Simulation summary

Compound  Symmetry  System  Functional  Remark  Result  experimental value
WS₂–MoS₂ alloy (25% MoS₂) doped with Ta to 10^19 cm⁻³ and grown at 900 °C at anion share 0.6  -  -  VASP (PBEsol with hybrid band edges)  -  log₁₀ of the free-hole density n_h in cm⁻³ 17.66; solid solubility as log10(atoms/cm³) 20.53; supersaturation (μ − μ_sat) -0.800 eV  -
TlTh₂C₂Te₂  C2/m, no. 12  -  r²SCAN+rVV10  -  formation energy per atom -0.82 eV per atom  -
Zn-doped GaAs (10^19.3 cm⁻³) grown at 1000 °C with an anion share of 0.5  -  -  HSE (33% exact exchange) defect energies in mass action  -  log₁₀ of the free-hole density n_h in cm⁻³ 19.30; log10 of the number of compensating elementary charges per cm³ 14.93  -
SnS, doped with 10^18 cm⁻³ Na, grown at 300 °C with anion share 1 and 10^−2 bar of hydrogen, annealed at 250 °C  -  -  VASP (PBEsol with hybrid band edges)  hydrogen from H2 or its compound with the anion, whichever gives it the lower chemical potential  log₁₀ of the free-hole density n_h in cm⁻³ 18.38; supersaturation (μ − μ_sat) -0.364 eV  -
In₂RhEu  Cmcm, no. 63  (010) surface  RPBE  -  ΔE_CH₃* (RPBE) 0.84 eV; RPBE adsorption energy of C 3.31 eV; difference in adsorption energy (C minus CH₃) calculated with the RPBE functional 2.47 eV  -
Th₃Ce₂N₆H₂  R-3m, no. 166  -  HSE06 hybrid DFT  -  calculated direct gap E_g^dir 2.24 eV  -
CoTiTe  F-43m  -  r²SCAN+rVV10  -  average volume per atom 16.8 Å³/atom  -
ZrGeTe  I4/mmm, no. 139  (001) surface  r²SCAN+rVV10  -  γ_surf 0.28 J/m^2  -
Rb6Ba3P4S16  I-4c2  -  r²SCAN+rVV10  -  density ρ 3.14 g/cm3; energy above the convex hull of competing phases 54 meV atom⁻¹; E_coh per atom 3.90 eV per atom  -
TbNiGe2  Cmcm  -  r2SCAN meta-GGA  -  average volume per atom 17.6 Å³/atom  volume 17.06 Å³/atom (diffraction)
BaLu4In5  P4/mmm  (001) surface, another cut  DFT (PBE)  -  γ_surf 0.71 J/m^2  -
EuSrO₂  R-3m, no. 166  -  r2SCAN meta-GGA  -  average volume per atom 16.7 Å³/atom  -
silicon containing 10^19.8 gallium atoms per cm³ and grown at 650 °C  -  -  VASP (PBEsol with hybrid band edges)  -  log₁₀ of the free-hole density n_h in cm⁻³ 19.80; supersaturation (μ − μ_sat) 0.403 eV  -
Al₄Ni₃Co₂  Cmmm, no. 65  -  r2SCAN meta-GGA  -  average volume per atom 11.7 Å³/atom  -
caesium nitrite (CsNO₂)  P3₁21, no. 152  -  r2SCAN meta-GGA  -  net magnetization 0.00 μB/atom  -
[Mg(SiF₆)(pyrazine)2]_n (ε = +1%)  -  -  r²SCAN-D4 geometry with van der Waals radii  -  pore-limiting diameter 3.60 Å  -
BaPdP  P21/c  (110) surface  r2SCAN meta-GGA  -  γ_surf 0.74 J/m^2  -
ZnHTe  P3m1  interstitial H  r²SCAN, against HSE06's band edges  -  donor transition level below the conduction band minimum 0.78 eV; interstitial hydrogen acceptor energy E_A − E_V 1.32 eV; deepest defect transition level, from the nearer of the VBM and CBM 0.78 eV  -
H₃C–Si–Si(NH)–CH₃ surface dimer  -  -  DFT (PBE)  -  strain and crowding energy E_strain+crowding 1.43 eV per dimer; ionisation energy 3.60 eV  -
cation-initiated MgZn₂CdSe₄ on Ga₃InAs₄ under +0.826% strain  -  -  DFT (PBEsol)  -  barrier layer strain (absolute value) 0.118 %  -
ThCu₂Tl₂Se₄  C2/m, no. 12  -  r²SCAN+rVV10  -  density ρ 7.89 g/cm3; energy above the convex hull of competing phases 4 meV atom⁻¹; E_coh per atom 4.26 eV per atom  -
WSe₂–WS₂ alloy (30% WS₂) doped with Nb to 10^20.62 cm⁻³ and grown at 820 °C at anion share 0.7  -  -  HSE06 defect energies with mass action  an upper limit  log10 of the number of compensating elementary charges per cm³ 12  -
Ga₂CdSe₂S₂  C2, no. 5  -  DD-r²SCANH with spin-orbit coupling  -  E_g^dir − E_g (DD-r2SCANH) 0.00 eV  -
Ru: the Ru(0001) surface with 3 C and 1 O added, structure 7f8ed9  -  -  r2SCAN meta-GGA  -  E − E_initial -0.48 eV  -